Ti2CaBaO6 (space group P4/mmm) by rVV10 (remark: doubtful) => hole effective mass m_h* harmonically averaged over directions 1.210 m_0
MnCoC2O6 (space group R-3) by PET-OMat-S (machine-learned potential) (remark: without LO-TO splitting) => highest optical phonon frequency at Γ 1376 cm-1
Al3GaSb2As2 (space group Pm), under uniaxial strain of +2% in the [010] direction by r2SCAN => lowest zone-center optical phonon frequency (negative if imaginary) 57.11 cm-1
HfGeO4 (space group Pc) by LDA => volume 10 Å^3/atom [experimental value: HfGeO4 (I41/a): volume = 10.34 Å³/atom (diffraction)]
VNbLi2O6 (space group R3) by PBEsol => calculated VBM–CBM gap 3.0 eV
AlB3N4 (space group P-6m2) by rVV10 => ΔE_f -0.7 eV/atom
Al2InAs3 (space group P3m1) by PET-OMat-S (machine-learned potential) (remark: doubtful: it includes the strain energy of another functional's geometry) => ΔE_f 0.1 eV/atom
Al2NiTa (space group I4/mmm), pressure: 4.5 GPa by RPBE => mean density of states in a window of roughly ±0.2 eV centred on E_F 0.855 states/eV per atom, mean Fermi speed 2.590 10⁵ m/s
Zn2Hg3BeSe6 (space group Cm) by r2SCAN => volume 25 Å^3/atom
GaIn2As3 (space group Imm2), +1% isotropic strain within the (001) plane by PBE => a 4.309 angstrom, lattice constant b 12.93 angstrom, unit-cell parameter c 5.981 angstrom, density ρ 5.223 g/cm^3, mean NN distance 2.567 angstrom, minimum first-shell distance around As 2.507 angstrom
AlBN2 (space group P-6m2), pressure: 4 GPa by PBE+D3(BJ) => volume 11 Å^3/atom
Nd2S2Te (space group P-3m1) by PBE => calculated VBM–CBM gap 0.0 eV
Sn2S3Se (space group Pm), +3% isotropic strain within the (100) plane by r2SCAN+rVV10 (remark: doubtful) => m_e* 0.41 m_0
SnZn2GeN4 (space group Pc), -1% isotropic strain within the (010) plane by PBE+D3 => m_e* 0.11 m_0
CoCdTe2 (space group R3m) by LDA (remark: not the ground state) => mean density of states in a window of roughly ±0.2 eV centred on E_F 0.914 states/eV per atom, mean Fermi speed 3.184 10⁵ m/s, spin polarization P close to the Fermi level -17.97 %, maximum local spin moment 1.049 μB
AgLuSb4O12 (space group P-1) by PBEsol (remark: doubtful) => mean density of states in a window of roughly ±0.4 eV centred on E_F 0.061 states/eV per atom